First-principles data

Task: estimate the PET-OMat-S (machine-learned potential) result for a sheet of PbI2.
Answer: average two-dimensional elastic modulus E_2D 13.10 N/m

Task: estimate the GGA-PBE result for K1 P3 Sn3 (Pnma, #62) (uniaxial [010] strain of -2.4%).
Answer: longest K bond length in the first coordination shell 3.446 Å and mean transverse normal strain 1.002 %

Task: estimate the LDA (VWN) result for Se1 Te1 (P4/mmm, #123) (uniaxial [110] strain of -1.5%).
Answer: DOS within ~0.2 eV of E_F 0.527 states/eV per atom and average Fermi velocity 14.24 10⁵ m/s

Task: estimate the GGA-PBEsol result for Si1 Sn1 (P3̄m1, #164).
Answer: DOS within ~0.2 eV of E_F 0.311 states/eV per atom

Q: What does r²SCAN give for Hf1 N1 Nb1 O3 (P2₁, #4) (-1.5% (001) biaxial strain, out-of-plane dimension fixed)?
A: The harmonic mean of the directional hole effective masses is 1.538 m_e, the total energy per atom referenced to zero strain is 9.971 meV/atom and the avg. in-plane stress (+ = tension) is -9.418 GPa.

Measurements on GaSb (sphalerite, F-43m) at ambient pressure find a band gap of 0.7 eV.
Task: estimate the HSE result for GaSb (R-3m) (at 2 GPa).
Answer: calculated E_g (direct) 1.072 eV

Task: estimate the B3LYP result for Al3 Ga1 Sb4 (P4̄3m, #215).
Answer: calculated E_g (direct) 1.739 eV

Task: estimate the GGA-PBE result for a two-dimensional (2D) nanosheet of Se1 Te1 Zr1 (at the lattice parameters of MoSeTe).
Answer: mean nearest-neighbour (NN) spacing 2.738 Å, out-of-plane distance between the outermost atoms 3.917 Å and avg. NN distance at the Zr site (6 neighbors) 2.793 Å

When MgCl2 (P-3m1) is measured, a = 3.641, c = 5.927 Å (diffraction).
Q: What does r2SCAN+D3(BJ) give for beta-MgCl₂ (P3̄m1, #164) (remark: doubtful)?
A: The lattice parameter c is 5.828 Å.

Task: estimate the MACE-MPA-0 (machine-learned potential) result for CuMnP (P4/nmm).
Answer: lowest q = 0 optical phonon frequency ν_opt (minus sign if imaginary) 91.63 cm-1

Task: estimate the GGA-PBEsol result for In1 N2 Sc1 (R3̄m, #166).
Answer: harmonic mean of the directional hole effective masses 0.402 m_e, Voigt–Reuss–Hill shear modulus 110.2 GPa, aggregate Young's modulus Y (VRH) 278.3 GPa, second-order elastic constant C11 384.3 GPa and second-order elastic constant C12 113.9 GPa

Q: What does SevenNet-0 (machine-learned potential) give for Hf1 O6 Sn1 Sr2 (P4/m, #83)?
A: The second-order elastic constant C44 is 84.14 GPa, the Poisson's ratio ν_H in the Hill approximation is 0.257, the aggregate compressional wave velocity V_P is 6.178 km/s, the transverse acoustic velocity v_T in polycrystalline form is 3.535 km/s and the Debye temperature from elastic wave velocities is 486.4 K.